{"compound": "Li2MnF4", "space_group": "Cmmm, no. 65", "method": "PBEsol", "remark": "doubtful", "electron effective mass [mₑ]": 3.94}
{"compound": "W2MoO9", "space_group": "P4/mmm, no. 123", "method": "revPBE", "N(E) within ~0.4 eV of E_F [states/eV per atom]": 0.086}
{"compound": "Pb2HfTiO6", "space_group": "P4/mmm", "system": "started as Pmmm", "method": "PBEsol", "heat of formation [eV/atom]": -2.52}
{"compound": "CsRbCa2Cl6", "space_group": "P4/mmm", "method": "PET-OMat-S (machine-learned potential)", "K_0 [GPa]": 24}
{"compound": "SrZrO3", "space_group": "Imma, no. 74", "method": "PET-OMat-S (machine-learned potential)", "mean atomic volume [Å³ per atom]": 15.8, "experiment": "SrZrO3 (Pnma): volume = 13.79 Å³/atom (diffraction)"}
{"compound": "Mg3N2O8", "space_group": "P2_1/c, no. 14", "system": "uniaxial strain ε = -1% along [001]", "method": "PBE0@PBE", "calculated band-gap energy [eV]": 7.96}
{"compound": "Mg2LaTaO6", "space_group": "P4/mmm", "method": "SevenNet-l3i5 (machine-learned potential)", "heat of formation [eV/atom]": -1.99}
{"compound": "MgZnO2", "space_group": "P3m1", "system": "-3% biaxial strain in the (0001) plane", "method": "LDA", "a-axis length [Å]": 3.133, "c [Å]": 20.96, "density ρ [g/cm³]": 4.536, "⟨d_NN⟩ [Å]": 1.931, "minimum first-shell distance around O [Å]": 1.918, "longest O–X distance (X = first-shell neighbor) [Å]": 1.949}
{"compound": "GaAlN2", "space_group": "P3m1, no. 156", "system": "ε_biax = -0.8% in the (11-20) plane", "method": "GW (G₀W₀@PBE)", "calculated band-gap energy [eV]": 3.97}
{"compound": "MgZn7O8", "space_group": "C2/m, no. 12", "system": "ε_biax = -0.5% in the (001) plane", "method": "PBEsol", "a-axis length [Å]": 9.952, "lattice parameter b [Å]": 3.004, "c [Å]": 10.49, "density ρ [g/cm³]": 6.552, "⟨d_NN⟩ [Å]": 2.120, "minimum first-shell distance around Mg [Å]": 2.101}
{"compound": "Si2N2O", "space_group": "Cmc2_1, no. 36", "system": "uniaxial strain ε = -1.2% along [100]", "method": "HSE06@PBE", "calculated band-gap energy [eV]": 6.70}
{"compound": "rock-salt LaS", "method": "PET-MAD-S 1.6 (machine-learned potential)", "mean atomic volume [Å³ per atom]": 25.6, "experiment": "volume = 24.24 Å³/atom (diffraction)"}
{"compound": "Rb3Na2Br5", "space_group": "I4/mmm, no. 139", "system": "cell parameters taken from K3Na2Br5", "method": "PET-MAD-S 1.6 (machine-learned potential)", "remark": "without LO-TO splitting", "highest phonon wavenumber at q = 0 (without LO–TO splitting) [cm-1]": 176}
{"compound": "InBPAs", "space_group": "Pmm2, no. 25", "method": "PW91", "mean atomic volume [Å³ per atom]": 19.3}
{"compound": "GeSiO4", "space_group": "C2, no. 5", "system": "ε_biax = +1.5% in the (001) plane", "method": "HSE06@PBE", "calculated band-gap energy [eV]": 6.13}
{"compound": "InSbPAs", "space_group": "Pmm2, no. 25", "method": "PBE", "remark": "doubtful: it relaxed to a cell whose proportions differ from the given one's by over 8%", "heat of formation [eV/atom]": 0.01}
{"compound": "WMoSe4", "system": "two-dimensional crystal, +2.25% in-plane uniaxial strain perpendicular to the shortest lattice vector", "method": "MACE-MPA-0 (machine-learned potential)", "strain energy [meV per atom]": 5.222, "uniaxial stress as force per unit width (positive for tension) [N/m]": 2.291}
{"compound": "MnFe2Pt3Ni6", "space_group": "Pmm2, no. 25", "method": "r2SCAN", "N(E) within ~0.4 eV of E_F [states/eV per atom]": 0.509, "spin polarization P close to the Fermi level [%]": -39.69, "maximum atom-resolved spin moment [μ_B]": 3.727}
{"compound": "ScTaNb2Mn2", "space_group": "Imm2, no. 44", "system": "under an applied pressure of 15 GPa", "method": "PBEsol", "N(E) within ~0.2 eV of E_F [states/eV per atom]": 0.703}
{"compound": "2H-CuGaO2", "space_group": "P6_3/mmc, no. 194", "system": "+3% biaxial strain in (0001), no Poisson relaxation", "method": "PBEsol", "strain energy [meV per atom]": 18.76, "direction-averaged in-plane stress σ_ip (positive for tension) [GPa]": 8.608}
{"compound": "In2GaN3", "space_group": "P3m1, no. 156", "method": "PET-OMat-S (machine-learned potential)", "mean atomic volume [Å³ per atom]": 14.6}
{"compound": "CsMnH3", "space_group": "Pm-3m, no. 221", "method": "PBEsol", "electron effective mass [mₑ]": 0.32}
{"compound": "epsilon-TiH2", "space_group": "I4/mmm, no. 139", "system": "+1.6% biaxial strain in (001), no Poisson relaxation", "method": "r2SCAN", "remark": "without LO-TO splitting", "highest phonon wavenumber at q = 0 (without LO–TO splitting) [cm-1]": 1377}
{"compound": "Li2TaNbO6", "space_group": "R3", "system": "at 6 GPa", "method": "LDA", "remark": "doubtful", "hole effective mass (harmonic mean over directions) [mₑ]": 3.485}